SevenNet-0 (machine-learned potential) predicts that tetragonal ordered Zn0.5Cd0.5O [#123] has a volume of 12.1 Å³ per atom.
DFT (PBEsol) gives orthorhombic In4N2SbAs [#25] (superlattice, 1/1 stacking) a volume of 22.3 Å³ per atom.
SevenNet-l3i5 (machine-learned potential) gives Hf2N [P42/mnm] a volume of 15.5 Å³ per atom.
DFT-LDA predicts that monoclinic Al2Ga2P3N [#8] (superlattice, 2/2 stacking) has a volume of 17.8 Å³ per atom.
r2SCAN meta-GGA predicts that tetragonal Ru2ZnSn [#123] has a volume of 14.9 Å³ per atom.
r2SCAN meta-GGA predicts that tetragonal Cu2In5Sn [#99] has a volume of 22.0 Å³ per atom.
DFT (PBEsol) gives orthorhombic FeB [#62] a volume of 7.7 Å³ per atom. In experiments on it, the volume is 8.23 Å³/atom (300 K, diffraction).
SevenNet-l3i5 (machine-learned potential) gives cubic perovskite CsHgF3 [Pm-3m] a volume of 20.3 Å³ per atom. Experiment gives it a volume of 19.09 Å³/atom (diffraction).
WC predicts that tetragonal ordered Mg0.5Cd0.5O [#115] has a volume of 14.1 Å³ per atom.
DFT (PBEsol) gives monoclinic Hf2Zr2CN3 [#12] (superlattice, 2/2 stacking) a volume of 11.8 Å³ per atom.
Stillinger-Weber (force field) predicts that trigonal ordered HgTe0.5Se0.5 [#156] (superlattice, 1/1 stacking) has a volume of 30.8 Å³ per atom.
DFT (PBEsol) gives calcite-type AlBO3 [R-3c] a volume of 7.9 Å³ per atom. In experiments on AlBO3 (R-3c), the volume is 7.91 Å³/atom (diffraction).